Computed values

At the HSE12s level, C4SiTi2V (space group P3m1) (uniaxial [11-20] strain of -0.5%) shows a calculated Eg of 0.0 eV. At the DD-r²SCANH level, AlN (space group F-43m) shows a calculated Eg of 5.5 eV. In the lab, AlN (F-43m) shows a band gap of 5.4 eV (zincblende, 298 K). At the WC level, Hf3Si2V (space group Cmmm) shows a calculated Eg of 0.0 eV. According to HSE06, ordered In0.5Al0.5P (space group I-42d) has a calculated Eg of 2.4 eV. In experiments on In0.5Al0.5P (alloy, F-43m), the smallest direct gap is 2.69 eV (film, 5 K). At the PBEsol level, GaHf2N (space group P6_3/mmc) (uniaxial [1-100] strain of +1.5%, laterally clamped) shows a calculated Eg of 0.0 eV. According to AM05, B5N2P2Sb (space group R3m) has a calculated Eg of 0.0 eV. At the optB86b-vdW level, Cd2Cl6Mn (space group P-31m) shows a calculated Eg of 1.9 eV. According to PBEsol, MgSe2Sr (space group R3m) has a calculated Eg of 2.1 eV.